HSE06, as a correction to r2SCAN+rVV10 predicts that the (010) surface of TlGaO2(OH)2 [Pmn21] has a HSE06-calculated ionization energy (IE) of 8.06 eV and an EA (HSE06, most stable surface) of 5.61 eV.

HSE06, as a correction to r2SCAN+rVV10 predicts that the (0001) surface of Ga2AlGe3As3O18 [P312] (against: Si) has a HSE06-calculated ionization energy (IE) of 10.50 eV and an electron affinity (EA) from the HSE06 hybrid functional of 6.39 eV.

HSE06, as a correction to r2SCAN+rVV10 gives a (011)-oriented Hg1 O1 S1 surface [Ama2, #40] a HSE06-calculated ionization energy (IE) of 7.30 eV and an electron affinity (EA) from the HSE06 hybrid functional of 4.30 eV.

HSE06, as a correction to r2SCAN+rVV10 predicts that a (001)-oriented Cd5 Cl1 H1 S5 surface [Pm, #6] (remark: from the mean of two unlike faces) has a HSE06-calculated ionization energy (IE) of 7.13 eV and an EA (HSE06, most stable surface) of 4.66 eV.

HSE06, as a correction to r2SCAN+rVV10 gives a (010)-oriented Cs2 Cu2 O6 Si1 Ti1 surface [P2/c, #13] a HSE06-calculated ionization energy (IE) of 2.31 eV and an EA (HSE06, most stable surface) of -0.43 eV.

HSE06, as a correction to r2SCAN+rVV10 predicts that a (0001)-oriented Cd3 Cl4 H2 O2 surface [R-3m, #166] has a HSE06-calculated ionization energy (IE) of 9.01 eV and an EA (HSE06, most stable surface) of 7.10 eV.

HSE06, as a correction to r2SCAN+rVV10 gives a (001)-oriented Br8 Cl6 H8 N2 S20 Th1 W6 surface [P-1, #2] a HSE06-calculated ionization energy (IE) of 5.23 eV and an electron affinity (EA) from the HSE06 hybrid functional of 2.19 eV.

HSE06, as a correction to r2SCAN gives a (010)-oriented F1 Hf1 La2 O7 Ta1 surface [P-1, #2] (against: GaN) a HSE06-calculated ionization energy (IE) of 7.85 eV and an electron affinity (EA) from the HSE06 hybrid functional of 2.07 eV.

HSE06, as a correction to r2SCAN+rVV10 gives a (110)-oriented Cd2 Si1 Te4 surface [I-4, #82] (remark: from the mean of two faces 0.3 eV apart; about 0.5 eV less on a face of like energy) a HSE06-calculated ionization energy (IE) of 5.90 eV and an electron affinity (EA) from the HSE06 hybrid functional of 4.00 eV.

HSE06, as a correction to r2SCAN+rVV10 gives the (001) surface of CsGaSi3P4 [P21/m] a HSE06-calculated ionization energy (IE) of 1.79 eV and an electron affinity (EA) from the HSE06 hybrid functional of -0.31 eV.

HSE06, as a correction to r2SCAN+rVV10 predicts that a (0001)-oriented B6 Ir1 O12 surface [R-3, #148] has a HSE06-calculated ionization energy (IE) of 8.43 eV and an EA (HSE06, most stable surface) of 6.25 eV.

HSE06, with the vacuum from r2SCAN+rVV10 predicts that a (0001)-oriented lithium hafnium chloride surface [R-3, #148] has a HSE06-calculated ionization energy (IE) of 8.88 eV and an EA (HSE06, most stable surface) of 3.49 eV.

HSE06, as a correction to r2SCAN+rVV10 predicts that the (10-10) surface of 2H-SiC [P63mc] (against: water) has a HSE06-calculated ionization energy (IE) of 6.19 eV and an electron affinity (EA) from the HSE06 hybrid functional of 3.05 eV. Experiment gives SiC (6H, P63mc) an electron affinity of 3.3 eV. Experiment gives SiC (cubic, F-43m) an ionisation energy of 7 eV (photoemission threshold).

HSE06, with the vacuum from r2SCAN gives a (001)-oriented Ba1 N2 O2 Si2 surface [Pbcn, #60] a HSE06-calculated ionization energy (IE) of 5.43 eV and an electron affinity (EA) from the HSE06 hybrid functional of 0.99 eV.

HSE06, as a correction to r2SCAN+rVV10 predicts that the (0001) surface of PbF3 [P-31c] (atoms: as cut) has a HSE06-calculated ionization energy (IE) of 9.49 eV and an electron affinity (EA) from the HSE06 hybrid functional of 4.99 eV.

HSE06, as a correction to r2SCAN+rVV10 gives a (0001)-oriented tungsten disulfide surface [P6_3/mmc, #194] a HSE06-calculated ionization energy (IE) of 5.24 eV and an electron affinity (EA) from the HSE06 hybrid functional of 3.95 eV. As measured, WS2 (R3m) has an ionisation energy of 5.74 eV (film, 1 layer) and an electron affinity of 3.62 eV (film, 1 layer, inverse photoemission with UPS).

HSE06, as a correction to r2SCAN+rVV10 predicts that a (010)-oriented Br1 Cd5 H1 S5 surface [Pmn2_1, #31] has a HSE06-calculated ionization energy (IE) of 8.07 eV and an EA (HSE06, most stable surface) of 5.71 eV.

HSE06, as a correction to r2SCAN predicts that a (001)-oriented lanthanum hafnate surface [P2_1, #4] (against: InP) has a HSE06-calculated ionization energy (IE) of 6.69 eV and an electron affinity (EA) from the HSE06 hybrid functional of 0.81 eV.

HSE06, as a correction to r2SCAN+U+rVV10 gives a (110)-oriented nickel niobate surface [P4_2/mnm, #136] (remark: about 0.8 eV less on a face of like energy; the crystal distorts in a learned potential) a HSE06-calculated ionization energy (IE) of 8.46 eV and an EA (HSE06, most stable surface) of 4.85 eV.

HSE06, as a correction to r2SCAN+rVV10 gives a (001)-oriented Cs8 Cu3 Li5 Te8 surface [P222, #16] a HSE06-calculated ionization energy (IE) of 2.12 eV and an EA (HSE06, most stable surface) of -0.06 eV.

HSE06, as a correction to r2SCAN+rVV10 predicts that a (01-12)-oriented Ca1 F6 Sn1 surface [R-3, #148] (against: CdTe) has a HSE06-calculated ionization energy (IE) of 11.83 eV and an electron affinity (EA) from the HSE06 hybrid functional of 3.95 eV.

HSE06, as a correction to r2SCAN gives a (1-10)-oriented Cs3 H6 Lu1 surface [P-1, #2] (remark: the crystal distorts in a learned potential) a HSE06-calculated ionization energy (IE) of 5.21 eV and an electron affinity (EA) from the HSE06 hybrid functional of 1.51 eV.

HSE06, as a correction to r2SCAN+rVV10 gives a (010)-oriented As1 Cs5 S4 surface [Cmc2_1, #36] a HSE06-calculated ionization energy (IE) of 3.63 eV and an EA (HSE06, most stable surface) of 0.92 eV.

HSE06, as a correction to r2SCAN+rVV10 predicts that a (0001)-oriented molybdenum disulfide surface [P6_3/mmc, #194] has a HSE06-calculated ionization energy (IE) of 5.48 eV and an EA (HSE06, most stable surface) of 4.25 eV. As measured, MoS2 (2H monolayer, P63/mmc) has an ionisation energy of 6.02 eV (monolayer, UPS). As measured, MoS2 (P63/mmc) has an electron affinity of 4 eV.

HSE06, as a correction to r2SCAN+rVV10 predicts that the (0001) surface of Ti(SO4)(SeO3) [P-3] has a HSE06-calculated ionization energy (IE) of 6.62 eV and an EA (HSE06, most stable surface) of 2.63 eV.

HSE06, as a correction to r2SCAN+rVV10 gives a (01-12)-oriented Ag1 F6 Li1 surface [R-3, #148] (atoms: as cut) a HSE06-calculated ionization energy (IE) of 11.50 eV and an electron affinity (EA) from the HSE06 hybrid functional of 8.14 eV.

HSE06, as a correction to r2SCAN predicts that a (100)-oriented Al1 Ga1 O6 Tb2 surface [P2_1/c, #14] (against: GaN) (remark: 4f levels left out) has a HSE06-calculated ionization energy (IE) of 7.53 eV and an electron affinity (EA) from the HSE06 hybrid functional of 0.66 eV.

HSE06, as a correction to r2SCAN+rVV10 predicts that a (001)-oriented Sr2(CO3)(OH)2 surface [Cmcm, #63] has a HSE06-calculated ionization energy (IE) of 4.96 eV and an EA (HSE06, most stable surface) of -0.18 eV.

HSE06, as a correction to r2SCAN+rVV10 predicts that the (121) surface of K4Ba8SbAs3O4 [Pm] (against: Si) has a HSE06-calculated ionization energy (IE) of 1.96 eV and an electron affinity (EA) from the HSE06 hybrid functional of 0.79 eV.

HSE06, as a correction to r2SCAN+rVV10 gives a (010)-oriented As1 Bi3 O6 surface [P-1, #2] (against: water) a HSE06-calculated ionization energy (IE) of 6.44 eV and an electron affinity (EA) from the HSE06 hybrid functional of 3.05 eV.

HSE06, as a correction to r2SCAN+rVV10 gives a (001)-oriented As1 Be1 I1 Zn1 surface [P2_1/m, #11] a HSE06-calculated ionization energy (IE) of 5.52 eV and an electron affinity (EA) from the HSE06 hybrid functional of 3.31 eV.

HSE06, as a correction to r2SCAN+rVV10 predicts that the (001) surface of CsCu2VS4 [P2221] has a HSE06-calculated ionization energy (IE) of 3.11 eV and an EA (HSE06, most stable surface) of 1.09 eV.